| Formula | Space group | System | Functional | Remark | Result | measured |
|---|---|---|---|---|---|---|
| alpha-quartz SiO₂ | - | +0.8% (0001) biaxial strain | r²SCAN | - | volume per atom 12.8 Å³/atom | unstrained SiO2 (P3221): volume = 12.55 Å³/atom (diffraction) |
| Sn₃SeTe₂ | P-3m1, No. 164 | in the Pb₃SeTe₂ lattice | revTPSS | - | calculated band-gap energy 0.00 eV | - |
| SnSi2Ge3 | Imm2 | +2.4% biaxial strain in the (001) plane, other dimensions held | GGA-PBEsol | without LO-TO splitting | maximum zone-center phonon frequency (no LO-TO splitting) 374 1/cm | - |
| MnFe₂Pt₄Ni₅ | Pmmm, No. 47 | - | GGA-PBEsol | - | crystallographic density D_x 13.80 g cm⁻³; avg. NN distance r_NN 2.551 angstrom; unit-cell parameter a 3.649 angstrom; unit cell dimension b 3.699 angstrom; lattice constant c 11.06 angstrom; ⟨d⟩ from the Pt site to its 12 NNs 2.617 angstrom | - |
| GaAlN₂ | P3m1, No. 156 | ordered P3m1 structure with 25% unlike-atom pairs | GGA-PBEsol | - | volume per atom 10.9 Å³/atom | - |
| TiTa₈AlC₆ | P-6m2, No. 187 | - | RPBE | - | electronic density of states near the Fermi level (within about 0.4 eV) 0.453 states/eV per atom; spin polarisation near the Fermi level 4.64 %; largest local spin magnetic moment μ_spin 0.345 μB | - |
| SmPtCoGe₂ | P4/nmm, No. 129 | - | GGA-PBE | 4f levels left out | calculated gap between occupied and unoccupied bands at the sampled k-points (may overestimate the band gap, reported as 0 below 0.1 eV) 0.00 eV | - |
| HfPtSe4 | C2/m | +1% biaxial strain in the (100) plane | r2SCAN+rVV10 | - | volume per atom 24.1 Å³/atom | - |
| Ag₂V₃S₆Te | P-62m, No. 189 | uniaxial [1-100] strain of -2.4% | PET-OMat-S (machine-learned potential) | - | volume per atom 17.7 Å³/atom | unstrained Ag2V3S6Te (P-62m): volume = 17.74 Å³/atom (293 K, diffraction) |
| Pb₂GaVO₆ | P4/mmm, No. 123 | 12 GPa | vdW-DF-cx | - | volume per atom 11.0 Å³/atom | - |
| Mg₄As₂S | P4/mmm, No. 123 | - | MACE-MPA-0 (machine-learned potential) | - | isotropic shear modulus μ (Hill approximation) 23.97 GPa; E_VRH 62.25 GPa; C11 90.55 GPa; C12 26.96 GPa; C13 26.01 GPa; C33 130.6 GPa | - |
| Al₂Ga₂SiO₈ | C2/m, No. 12 | uniaxial [100] strain of +1.6% | GGA-PBE | - | calculated band-gap energy 3.38 eV | - |
| Pb2LaTaO6 | C2/m | - | revPBE | - | calculated band-gap energy 2.09 eV | - |
| Cr₂Mn₃B₂ | C2/c, No. 15 | - | GGA-PBE | - | largest local spin magnetic moment μ_spin 0.000 μB | - |
| In₅P₂As₃ | Imm2, No. 44 | - | GFN1-xTB (tight binding) | without LO-TO splitting | maximum zone-center phonon frequency (no LO-TO splitting) 337 1/cm | - |
| Ge5SiN8 | Pm | -0.5% uniaxial strain along [010] | GGA-PBEsol | - | longest N bond length in the first coordination shell 1.873 angstrom; avg. transverse strain ε_T 0.103 % | - |
| CoPtPdMn | Pmmm, No. 47 | - | GGA-PBE | not the ground state | ΔE_f -0.14 eV atom⁻¹ | - |
| ZnAl₂ | P-3m1, No. 164 | - | PET-OMat-S (machine-learned potential) | - | volume per atom 16.1 Å³/atom | - |
| ScIn₃O₆ | R32, No. 155 | ordered R32 structure with 50% unlike-atom pairs | LDA | - | calculated band-gap energy 1.74 eV | - |
| CaAgVO₄ | Cmcm, No. 63 | - | r²SCAN | - | magnetic moment per atom 0.00 Bohr magnetons per atom | - |
| Cs₂Pd₃Se₄ | Fddd, No. 70 | - | GGA-PBEsol | - | calculated band-gap energy 1.04 eV | - |
| MnZn | Pm-3m, No. 221 | -1% (110) biaxial strain | WC | - | magnetic moment per atom 1.39 Bohr magnetons per atom | - |
| Ba₂TiTaO₆ | P4/mmm, No. 123 | - | LDA | - | electronic density of states near the Fermi level (within about 0.2 eV) 0.196 states/eV per atom | - |
| rock-salt RbCl | - | 1.5 GPa | GW (G0W0 from LDA) | - | calculated band-gap energy 7.94 eV | RbCl (NaCl type, Fm-3m) at ambient pressure: band gap = 8.2 eV |
| KLaSn2Se6 | P4/mmm | on the lattice of KLaSn2S6 | GGA-PBEsol | doubtful | electronic density of states near the Fermi level (within about 0.2 eV) 0.202 states/eV per atom | - |
| InGa₃Te₄ | P3m1, No. 156 | +4.5% (0001) biaxial strain | PBE+D3(BJ) | - | volume per atom 33.2 Å³/atom | - |
| 2H-WSe2 | P63/mmc | at 0.5 GPa | GFN1-xTB (tight binding) | - | volume per atom 18.7 Å³/atom | WSe2 (P63/mmc) at ambient pressure: volume = 20.15 Å³/atom (diffraction) |
| 2H-SiC | P6₃mc, No. 186 | starting from the wurtzite structure | GGA-PBEsol | doubtful: it includes the strain energy of another functional's geometry | relative energy vs. the P3m1 polymorph 2.98 meV/atom | - |
| MoSeTe | - | ultrathin sheet, uniaxial Δa/a_0 = -1.5%, with a the shortest lattice vector | PET-OMAD-S (machine-learned potential) | - | ΔE vs. the undeformed cell 2.281 meV/atom; uniaxial stress as force per unit width (positive for tension) -1.483 N/m | - |
| FeSe | Cmme, No. 67 | -1.2% (001) biaxial strain | LDA | - | electronic density of states near the Fermi level (within about 0.4 eV) 0.601 states/eV per atom; largest local spin magnetic moment μ_spin 1.601 μB; ΔE vs. the undeformed cell 2.320 meV/atom; avg. in-plane stress (+ = tension) -1.754 GPa | - |
| CoPtPdZn | Pmm2 | -2% biaxial strain in the (100) plane | GGA-PBE | - | Fermi-level density of states 0.905 states/eV per atom; mean Fermi velocity ⟨v_F⟩ 2.613 10⁵ m/s; spin polarisation near the Fermi level -71.34 %; largest local spin magnetic moment μ_spin 1.957 μB; ΔE vs. the undeformed cell 10.69 meV/atom; avg. in-plane stress (+ = tension) -6.122 GPa | - |
| ZrGeO4 | Pmn21 | - | RPBE | doubtful: it includes the strain energy of another functional's geometry | ΔE_f -2.26 eV atom⁻¹ | - |